Computed values

Crystal	Symmetry	Theory	Volume [Å^3/atom]	lab value
tetragonal BiOI	P4/nmm	rev-vdW-DF2	24.7	volume 24.34 Å³/atom (295 K, diffraction)